DFT results

[HSE06+D3(BJ)] orthorhombic CBr4N2S3 (space group Pna2_1): V/N = 23.3 A^3/atom
[HSE06+D3] face-centered cubic Rn, started as R-3m: ΔE vs. FCC = 0.00 meV atom⁻¹, VRH Poisson's ratio = 0.269
[LDA] Zr4C2SO (space group R-3m): DOS within ~0.2 eV of EF = 0.269 states/eV per atom
[HSE06] Au3InSnBi (space group R3): calculated band gap = 0.00 eV
[MS-B86bl] ZrB (space group Pnma): V/N = 13.6 A^3/atom
[WC] AuIn2 (space group Fm-3m), +3% biaxial strain in the (110) plane, other dimensions held: DOS within ~0.2 eV of EF = 0.347 states/eV per atom, average vF = 11.80 10⁵ m/s
[HLE16] KBa2O6I (space group R-3): average electronic part of the relative permittivity = 2.941, n∞ (orientational average) = 1.715, double refraction (ne − no) = 0.001
[LDA+U] rhombohedral CuInSn2O6 (space group R3): DOS within ~0.2 eV of EF = 0.473 states/eV per atom
[PBEsol] orthorhombic RbMg3CdP3 (space group Pmm2) (remark: without LO-TO splitting): highest-frequency Γ mode without LO–TO splitting = 355 cm⁻¹
[PET-OMat-S (machine-learned potential)] Ti3Au2In (space group P4/mmm): minimum optical phonon frequency ω_min at the Γ point (imaginary modes negative) = 58.48 cm⁻¹
[r2SCAN] orthorhombic SnSi2O6 (space group C222), P2 order with 33% unlike pairs (remark: doubtful: a label or description may not fit the structure that was computed): configurational energy relative to the ordered C222 structure containing 67% unlike pairs = 21.14 meV atom⁻¹
[r2SCAN+rVV10] trigonal Ga2B2N3As (space group P3m1), at 6 GPa: calculated band gap = 0.00 eV
[mBEEF] monoclinic Rh3Ni7 (space group C2/m) (remark: doubtful: it includes the strain energy of another functional's geometry): E_f = 0.02 eV atom⁻¹
[r2SCAN] monoclinic LuGa3C3 (space group Cc): ⟨d⟩ from the Ga site to its 3 NNs = 2.044 angstrom
[PBEsol] weberite-type La3NbO7 (space group Pnma): lattice parameter a = 7.709 angstrom, b-axis length = 11.08 angstrom, unit cell dimension c = 7.622 angstrom, crystallographic density Dx = 6.343 g cm⁻³, mean NN distance = 2.147 angstrom; vs experiment: a = 7.747, b = 11.149, c = 7.611 Å (diffraction, on the paper's own axes)
[r2SCAN+rVV10] Ta3PdAu2Zn6 (space group Cmmm): V/N = 15.2 A^3/atom
[MACE-MPA-0 (machine-learned potential)] Ba2LuTaO6 (space group P4/mmm): minimum optical phonon frequency ω_min at the Γ point (imaginary modes negative) = -188.5 cm⁻¹
[SevenNet-0 (machine-learned potential)] orthorhombic Ta2Ru3IrCo2 (space group Pmm2) (remark: without LO-TO splitting): highest-frequency Γ mode without LO–TO splitting = 190 cm⁻¹
[r2SCAN] Pb5HgS6 (space group C2/m): calculated direct gap Eg,dir = 1.202 eV
[HSE06] rhombohedral Ga2Al3N3P2 (space group R3m): calculated band gap = 0.00 eV
[DSH] 1T-PtS2, +3% biaxial strain in the (10-10) plane, other dimensions held: calculated band gap = 1.24 eV; vs experiment: unstrained PtS2 (P-3m1): band gap 0.95 eV
[r2SCAN] orthorhombic Sc4O (space group Cmce): V/N = 19.5 A^3/atom
[HSEsol] La4RuAu3 (space group Pmm2): V/N = 25.9 A^3/atom
[HSE06] tetragonal ordered Mo0.5W0.5 (space group P4/nmm): calculated band gap = 0.00 eV